We ran HSE06 on Ba4Se3Te (I4/mmm, tetragonal) and found that its bulk modulus is 36 GPa.
We ran vdW-DF2 on the (110) surface of Tl4InBr5 (I4/m) (14.6 Å film) and found that its conduction band minimum below the vacuum level is 3.09 eV.
We ran PBEsol on a P dopant on a Se site (P_{Se}) (site 2 of 3) in Cd7Se6Te (I-4m2, tetragonal) (1 out of 12) (remark: doubtful) and found that its total spin moment m_s of the cell is 0.282 μ_B and its maximum site-projected spin moment is 0.085 μ_B.
We ran PET-MAD-S 1.6 (machine-learned potential) on a Sn dopant on a Mg site (Sn_{Mg}) (4-fold site) in Ba2Mg3In4Al (C222, orthorhombic) (1 out of 9) and found that its substitutional energy is -0.11 eV.
When Hf2VTe6 (C2/m, monoclinic) is calculated with r2SCAN+D3(BJ), the density of electronic states g(E) within roughly 0.4 eV on either side of the Fermi level is 0.517 states/eV per atom and the maximum site-projected spin moment is 0.030 μ_B.
We ran r2SCAN on CsCrVCl6 (P312, trigonal) and found that its maximum site-projected spin moment is 2.967 μ_B.
We ran r2SCAN+SOC on Y2GaTe(001) surface (Cmcm, orthorhombic) (4.1 Å thick layer) and found that its density of electronic states g(E) within roughly 0.2 eV on either side of the Fermi level is 0.610 states/eV per atom.
When K2MnHgCl6(110) surface (P-1, triclinic) (10.8 Å thick layer) is calculated with r2SCAN (remark: not the ground state), the net spin moment is 0.50 μB per atom.
When KVHFCl2 (Pmmm, orthorhombic) is calculated with r2SCAN (remark: doubtful: it includes the strain energy of another functional's geometry), the ΔE_mix vs. P4/mmm KVF2Cl2 and P4/mmm KVH2Cl2 is -9.935 meV atom⁻¹.
We ran HSE06 on a Ge dopant on an I site (Ge_{I}) (site 2 of 4) in NaAuI4O12 (P1, triclinic) (1 out of 8) and found that its calculated largest energy gap near the Fermi level is 1.725 eV, its calculated occupied-unoccupied gap is 1.725 eV, its total spin moment m_s of the cell is 1 μ_B and its maximum site-projected spin moment is 0.293 μ_B. Measurements on undoped NaAuI4O12 (P1) find a band gap of 2.6 eV.
When a neutral Ga vacancy defect (Vac_{Ga}) (next to 3 P) in Ga4NP2Sb (P3m1, trigonal) (32-atom cell, chemical potentials of the pure elements) is calculated with PBEsol, the formation energy is 0.44 eV.
When the (110) surface of Al2SiS (I-42d) (3.9 Å film) is calculated with HISS, the calculated electronic band gap is 2.22 eV.
When Na2AgCl3(010) surface (Immm, orthorhombic) (11.1 Å thick layer) is calculated with mBEEF, the calculated direct band gap is 3.576 eV.
When Sr2Pt2Sn (C2/c, monoclinic) is calculated with HISS, the density of electronic states g(E) within roughly 0.2 eV on either side of the Fermi level is 0.402 states/eV per atom.
We ran r2SCAN on a neutral F vacancy defect (Vac_{F}) (site 3 of 3) in AgSnF6 (P-1, triclinic) (32-atom cell, chemical potentials of the pure elements) and found that its formation energy is 1.94 eV.
We ran r2SCAN on an O dopant on a N site (O_{N}) (site 3 of 6) in In2Al2N3Sb (Pm, monoclinic) (1 out of 12) and found that its substitutional energy is -2.60 eV.
We ran r2SCAN+D3(BJ)-ATM on Zr3Te (P4/mmm) and found that its average volume per atom is 22.2 A^3/atom.
We ran rVV10 on Hf2Ti2SSe7 (P3m1, trigonal) and found that its arithmetic mean of the Voigt and Reuss shear moduli is 23.19 GPa, its Hill Young's modulus E_H is 57.57 GPa, its elastic stiffness constant C11 is 111.4 GPa, its elastic stiffness constant C12 is 25.23 GPa, its elastic stiffness constant C13 is 14.05 GPa and its elastic stiffness constant C33 is 42.82 GPa.
When Ge5SiC2 (Pm, monoclinic) is calculated with vdW-DF2 (remark: doubtful: it includes the strain energy of another functional's geometry), the E_form is 0.60 eV atom⁻¹.
When an I dopant on a Te site (I_{Te}) (site 2 of 8) in Hg5Zn3Te8 (P1, triclinic) (1 out of 16) is calculated with r2SCAN, the a-axis lattice constant is 4.525 Å, the unit-cell parameter b is 10.23 Å, the c is 12.07 Å, the average distance from the dopant site to its 4 nearest neighbors is 3.156 Å and the relative change in volume per atom is 1.902 %.
We ran r2SCAN on Co6BSi2 (P-62m) and found that its density of electronic states g(E) within roughly 0.4 eV on either side of the Fermi level is 0.745 states/eV per atom, its spin polarisation of the electronic states near the Fermi level is -64.04 % and its maximum site-projected spin moment is 1.308 μ_B.
We ran PET-MAD-S 1.6 (machine-learned potential) on the (100) surface of Hg3ZnSe4 (I-42m) (6.0 Å film) and found that its specific surface energy is 0.49 J/m².
When a neutral Sc vacancy defect (Vac_{Sc}) (8-fold site) in Mg5Sc3 (Cmmm, orthorhombic) (32 atoms per supercell) is calculated with PBEsol, the density of electronic states g(E) within roughly 0.4 eV on either side of the Fermi level is 0.929 states/eV per atom.
We ran HSE06 on Ta2NbGe2 (P4/mbm) (remark: doubtful: it includes the strain energy of another functional's geometry) and found that its E_form is -0.43 eV atom⁻¹.
When a sheet of Sb4SSeTe4 is calculated with revTPSS, the calculated largest energy gap near the Fermi level is 0.889 eV and the calculated occupied-unoccupied gap is 0.889 eV.
When Sr2AlBiO6 (P2_1/c, monoclinic) is calculated with HSE06, the calculated largest energy gap near the Fermi level is 2.780 eV and the calculated occupied-unoccupied gap is 2.568 eV.
We ran HSE06 on a Ti dopant on a Sc site (Ti_{Sc}) in ScZrRuIn (P4mm, tetragonal) (1 out of 8) and found that its calculated occupied-unoccupied gap is 0.000 eV.
We ran r2SCAN on Ta4Al5 (I4/mmm, tetragonal) and found that its a-axis lattice constant is 8.823 Å, its c is 3.776 Å, its crystallographic density D_x is 9.703 g/cm^3, its mean nearest-neighbor separation is 2.752 Å and its shortest interatomic distance is 2.738 Å.
We ran PET-OMat-S (machine-learned potential) on W8Mo (I4/mmm) and found that its arithmetic mean of the Voigt and Reuss shear moduli is 139.8 GPa, its Hill Young's modulus E_H is 361.1 GPa, its elastic stiffness constant C11 is 487.3 GPa, its elastic stiffness constant C12 is 188.9 GPa, its elastic stiffness constant C13 is 188.2 GPa and its elastic stiffness constant C33 is 487.8 GPa.
When W6PtNi (P4/mmm, tetragonal) is calculated with PBEsol+DMFT, the largest paramagnetic-state d-shell local moment at long times is 0.053 μ_B and the highest instantaneous on-site magnetic moment of the d electrons is 1.066 μ_B.
When a Zn dopant on an Au site (Zn_{Au}) in V2MoAu (P4/mmm, tetragonal) (1 out of 8) is calculated with HSE06, the density of electronic states g(E) within roughly 0.4 eV on either side of the Fermi level is 0.756 states/eV per atom.
We ran HSE06 on Sc4Te5Se (C2, monoclinic) and found that its E_form is -1.49 eV atom⁻¹.